First-principles data

At the PBE+D3 level, LiBeAs (space group P4/nmm) (+2.25% biaxial strain in the (110) plane) shows a calculated smallest direct gap of 1.425 eV. At the HSE06 level, Pb2SSe (space group Pmmn) (at 1.5 GPa) shows a calculated band gap of 0.77 eV. As measured, PbS0.5Se0.5 (alloy, Fm-3m) at ambient pressure has a band gap of 0.33 eV (300 K). According to PET-OMAD-S (machine-learned potential), ordered Ba₀.₅Sr₀.₅HfO₃ (space group Fm3̄m) (under biaxial strain of +3% in the (001) plane) has a volume of 14.7 Å³/atom. According to PBEsol, SrY₂CoO₅ (space group Immm) has a density of states within about 0.2 eV of the Fermi level of 0.180 states/eV per atom, a spin polarisation near the Fermi level of -51.17 %, a shear modulus (Hill average) of 61.95 GPa, a Young's modulus (Hill average) of 162.8 GPa, a Poisson's ratio (Hill average) of 0.314 and a longitudinal speed of sound in a polycrystal of 6.260 km/s. At the PET-OMat-S (machine-learned potential) level, RuMn₃Te₈ (space group R3̄) shows a shear modulus (Hill average) of 70.26 GPa, a Young's modulus (Hill average) of 169.3 GPa, an elastic constant C11 of 200.0 GPa, an elastic constant C12 of 56.76 GPa, an elastic constant C13 of 47.86 GPa and an elastic constant C33 of 161.5 GPa. At the PBE level, SnSi7 (space group Pm) (-1% biaxial strain in the (001) plane) shows a longest distance from Sn to its first shell of neighbours of 2.585 Å and a strain normal to the (001) plane of 0.742 %. At the PET-OMat-S (machine-learned potential) level, δ-niobium nitride (at a pressure of 10 GPa) shows a volume of 10.7 Å³/atom. When NbN (Fm-3m) at ambient pressure is measured, the volume is 10.52 Å³/atom (diffraction). At the PBEsol level, KMnH₃ (space group Pm3̄m) (spin-polarized, FM) shows a largest spin moment on one atom of 3.144 μB. At the HSE06@PBE level, ordered Ga₀.₆Al₀.₄Sb (space group C2) shows a calculated smallest direct gap of 1.198 eV. When Ga0.6Al0.4Sb (alloy, F-43m) is measured, the band gap is 1.16 eV (300 K, cast ingot, p-type 8.6e17 to 2.8e18 cm-3, optical). According to PBE, ordered InP₀.₅As₀.₅ (space group Cm) (uniaxial [100] strain of -1%) has a volume of 27.9 Å³/atom. At the LAK level, TaRuCo₂ (space group P4/mmm) shows a volume of 13.2 Å³/atom. According to MACE-MPA-0 (machine-learned potential), CrMoC₂ (space group R3̄m) (under biaxial strain of -1% in the (0001) plane) has a volume of 9.3 Å³/atom. At the PBE level, ordered ScGa₀.₅Al₀.₅O₃ (space group P6̄m2) (-3% biaxial (0001) strain at constant perpendicular cell length) shows a calculated smallest direct gap of 3.965 eV. According to PBEsol, TiAl (titanium aluminide) (space group P4/nmm) (uniaxial [100] strain of -0.5%) has a density of states within about 0.2 eV of the Fermi level of 0.919 states/eV per atom, a mean Fermi velocity of 2.671 10⁵ m/s, an energy relative to the unstrained cell of 0.269 meV/atom and a uniaxial stress, positive in tension of -0.867 GPa. According to PET-MAD-S 1.6 (machine-learned potential), D019 trititanium aluminide (strained +2.4% in shear between [0001] and [11̄00]) has an energy relative to the unstrained cell of 1.805 meV/atom and a shear stress of 1.442 GPa. According to PBE, CaSnF₆ (space group R3̄) (remark: doubtful) has a volume of 18.6 Å³/atom.